formula; space group; case; functional; remark; result; expt.
TiMoSe4; P-6m2; -; r²SCAN+D3(BJ); -; density of states within about 0.4 eV of the Fermi energy 0.274 states/eV per atom; -
Sr4AlIn3Sn4; P3m1; -; HSE06; -; calculated bandgap 0.00 eV; -
BaSr2Ti3O9; P3m1; -; rigid-ion Morse (force field); doubtful; "polycrystalline transverse sound velocity 4.141 km/s; Debye temperature from elastic constants 593.6 K"; -
La3Y; P63/mmc; Ca substituting for Y, 1 in 6; SevenNet-0 (machine-learned potential); -; substitutional energy 0.17 eV; -
CdHgSSe; P3m1; -; LDA; doubtful; "C44 13.14 GPa; Poisson's ratio (Voigt–Reuss–Hill average) 0.390; aggregate compressional wave velocity V_P 3.503 km/s; polycrystalline transverse sound velocity 1.489 km/s; Debye temperature from elastic constants 169.3 K"; -
ordered In0.5Ga0.5O; P3m1; nanosheet, 4 layers thick; PBE+D3(BJ); doubtful; work function 4.49 eV; -
VNbC2; P4/mmm; (110) surface, 8.7 Å film; PBE; -; calculated bandgap 0.00 eV; -
Ti2Cl3Br3; -; sheet; PBE; doubtful; IP 5.18 eV; -
CdHgSeTe; P3m1; (11-20) surface plane, 9.1 Å slab; PET-MAD-S 1.6 (machine-learned potential); -; E_surf 0.20 J/m²; -
Ga2AlN3; Imm2; (0 1 0) surface plane, 4.7 Å slab; PBE; -; IP 5.31 eV; -
Ta2NbW3C5; P1; -; revPBE; doubtful: it includes the strain energy of another functional's geometry; E_form -0.28 eV/atom; -
NbWMo; Fmm2; (0 1 0) surface plane, 9.0 Å slab; MACE-MPA-0 (machine-learned potential); -; E_surf 2.79 J/m²; -
MgTe; -; (001)-oriented film, approx. thickness 12 Å, Se instead of the outermost Te; r²SCAN+SOC; -; IP 4.85 eV; -
GeWO5; Pmma; -; PBEsol; -; E_form -1.71 eV/atom; -
quartz-type AlAsO4; -; -; PBE; doubtful: it includes the strain energy of another functional's geometry; E_form -1.91 eV/atom; formation enthalpy -1431.1 kJ/mol, or -2.4721 eV/atom (298.15 K)
CoPtSi2; Pmn2_1; palladium substituting for platinum, site fraction 1/8; r2SCAN; -; density of states within about 0.4 eV of the Fermi energy 0.213 states/eV per atom; -
In2Al3As2P3; Cm; -; PBEsol; -; "ρ 3.957 g cm⁻³; mean nearest-neighbour distance 2.420 angstrom; lattice parameter a 21.00 angstrom; unit cell dimension b 4.032 angstrom; unit-cell edge length c 5.697 angstrom; conventional-cell β 105.7 degrees"; -
HgMgSeTe; R3m; (11-20) surface plane, 9.0 Å slab; r²SCAN+D4; -; IP 5.76 eV; -
NiAs-type VP; P6_3/mmc; (10-10) surface plane, 5.4 Å slab; PBE; -; density of states within about 0.2 eV of the Fermi energy 1.001 states/eV per atom; -
TaW; Cmmm; (010) surface, 9.2 Å film; PBE; -; work function 4.76 eV; -
Pd5PtGe3; Amm2; (010) surface, 5.8 Å film; PET-OMAD-S (machine-learned potential); -; E_surf 1.48 J/m²; -
InGaO3 II; -; neutral missing gallium atom, relative to the pure elements, supercell of 30 atoms; MACE-MPA-0 (machine-learned potential); -; defect formation energy 8.68 eV; -
CdMnTe2; P3m1; -; PBEsol; not the ground state; lowest zone-centre optic mode frequency (negative when imaginary) 30.91 cm-1; -
defect chalcopyrite CdAl2Te4; -; neutral missing aluminum atom (site 1 of 2), relative to the pure elements, supercell of 35 atoms; MACE-MPA-0 (machine-learned potential); -; defect formation energy 2.36 eV; -
Tl3GaAl4; R-3m; -; PBEsol; -; density of states within about 0.4 eV of the Fermi energy 0.471 states/eV per atom; -
ilmenite-type LiNbO3; -; (10-11) surface plane, 13.0 Å slab; vdW-DF2; -; electron affinity χ 4.09 eV; LiNbO3 (R3c): electron affinity 1.5 eV
Cs2Ni3Se4; Fmmm; neutral missing nickel atom (site 2 of 2), relative to the pure elements, supercell of 36 atoms; PET-OMat-S (machine-learned potential); -; defect formation energy 1.41 eV; -
HfTa2C3; P-3m1; (10-10) surface plane, 8.3 Å slab; PBE; -; work function 4.48 eV; -
GaAl2Sb3; Imm2; (1 0 0) surface plane, 4.4 Å slab; revPBE+D3; -; IP 4.76 eV; -
eta-AuSn4; Ccce; (1 1 0) surface plane, 8.5 Å slab; PBEsol; doubtful; density of states within about 0.2 eV of the Fermi energy 0.436 states/eV per atom; -
Ta2O5; Pmmn; -; MACE-MPA-0 (machine-learned potential); -; V/N 14.2 Å³/atom; Ta2O5 (Pmmm): volume 12.73 Å³/atom (diffraction)
ordered Ta0.5Nb0.5N; P-6m2; hafnium substituting for tantalum, site fraction 1/8; PBE; doubtful; density of states within about 0.4 eV of the Fermi energy 0.176 states/eV per atom; -